DFT results

PBEsol predicts that orthorhombic MgY2GeSb (Pmc21, no. 26) has a volume of 23 Å^3/atom.

PBE gives Nb substituting for Ti in TiWAl4 (I-4m2) (1 in 4) an electronic density of states near the Fermi level (within about 0.4 eV) of 0.567 states/eV per atom.

PET-MAD-S 1.6 (machine-learned potential) predicts that In2AlN3 (Cmc21) has a formation energy per atom of -0.6 eV/atom.

PBEsol gives monoclinic ZnSnO3 (C2/m, no. 12) a θ_D from the mean sound velocity of 321.6 K.

LDA gives a neutral missing iron atom (next to 2 Co and 10 Ni) in monoclinic Fe3CoNi8 (P2/m, no. 10) (periodic cell with 24 atoms) an electronic density of states near the Fermi level (within about 0.4 eV) of 0.927 states/eV per atom, a spin polarization near E_F of -41.17 %, a total magnetization of the cell of 25.86 μ_B and a maximum site-projected spin moment of 2.651 μ_B.

PBEsol predicts that neutral interstitial tantalum in hexagonal TaC (P63/mmc, no. 194) (carbon-rich, 32 atoms/cell) (remark: doubtful: it includes the strain energy of another functional's geometry) has an E_f of 5.4 eV.

As measured, Li2GeO3 (Cmc21) has a volume of 10.66 Å³/atom (diffraction). rigid-ion Morse (force field) predicts that Li2GeO3 (Cmc21) has a volume of 11 Å^3/atom.

WC gives a (0 1 0)-oriented surface of monoclinic TiVCo2Si2 (P21/m, no. 11) (5.5-Å-thick slab) an electronic density of states near the Fermi level (within about 0.2 eV) of 1.305 states/eV per atom.

HSE06@PBE predicts that a (11-20)-oriented surface of trigonal Ga3P2As (P3m1, no. 156) (7.8-Å-thick slab) has a theoretical smallest direct gap of 2.231 eV.

In experiments on Na2CdPb (F-43m), the volume is 25.22 Å³/atom (diffraction). PBE gives cubic Na2CdPb (F-43m, no. 216) a volume of 27 Å^3/atom.

PBE+D3 gives monoclinic BaSeS (Cc, no. 9) a K_0 of 34 GPa.

r2SCAN+SOC gives monoclinic HfZr4TiN6 (Cm, no. 8) an electronic density of states near the Fermi level (within about 0.4 eV) of 0.283 states/eV per atom.

rev-vdW-DF2 gives arsenic on the selenium site in hexagonal MoSeTe (P-6m2, no. 187) (sublattice concentration 1/8) a lattice constant a of 3.428 Å, a c-axis lattice parameter of 13.27 Å, a ⟨d⟩ from the doped site to its 3 NNs of 2.559 Å and a change in average atomic volume of -1.294 %.

LDA predicts that a (11-20)-oriented surface of rhombohedral CdPb (R-3m, no. 166) (10.1-Å-thick slab) has an electronic density of states near the Fermi level (within about 0.2 eV) of 0.529 states/eV per atom.

rev-vdW-DF2 predicts that a neutral missing silicon atom in tetragonal SiO2 (I4/mcm, no. 140) (periodic cell with 24 atoms) has a total magnetization of the cell of 4 μ_B and a maximum site-projected spin moment of 0.738 μ_B.

PBEsol predicts that a (1 0 0)-oriented surface of orthorhombic PtNiGe2 (Pmn21, no. 31) (5.4-Å-thick slab) has an E_vac − E_F of 4.7 eV.

PBE+D3(BJ) gives a (11-20)-oriented surface of trigonal CaAl2PbSi (P3m1, no. 156) (6.5-Å-thick slab) (remark: doubtful: it includes the strain energy of another functional's geometry) a surface energy γ of 0.8 J/m^2.

HSE06@PBE predicts that a (1 0 0)-oriented surface of monoclinic Al4N3F3 (C2, no. 5) (4.1-Å-thick slab) has a theoretical band gap E_g of 1.6 eV.

PBE predicts that W5Mo (Cmmm) has an electronic density of states near the Fermi level (within about 0.2 eV) of 0.500 states/eV per atom.

PBE+D3 predicts that a neutral Be vacancy in BeSiP2 (R3m) (52-atom cell) (remark: doubtful: the moment doesn't fit the electron count, so bands are partly filled on this k-mesh) has a total magnetization of the cell of 0.749 μ_B and a maximum site-projected spin moment of 0.066 μ_B.

PBE gives trigonal ZrWC (P3m1, no. 156) an electronic density of states near the Fermi level (within about 0.2 eV) of 0.516 states/eV per atom, an average Fermi velocity of 2.052 10⁵ m/s, a Voigt–Reuss–Hill shear modulus of 81.62 GPa, a Young's modulus (Voigt–Reuss–Hill average) of 217.8 GPa, a c11 of 379.4 GPa and a c12 of 145.2 GPa.

LDA predicts that an isolated sheet of CdI2-type GeI2 (layer count 3) has an ionization potential (IP) of 6.2 eV.

In experiments on InAs (F-43m), the ionisation energy is 5.3 eV (photoemission threshold). r2SCAN predicts that a (0 0 1)-oriented surface of cubic InAs (Pa-3, no. 205) (3.7-Å-thick slab) has an ionization potential (IP) of 5.5 eV.

PBE gives a neutral missing oxygen atom (site 3 of 4) in monoclinic ordered Ge0.25Si0.75O2 (C2, no. 5) (24-atom host supercell, chemical potentials taken from the elemental phases) (remark: doubtful: it includes the strain energy of another functional's geometry) an E_f of 4.9 eV.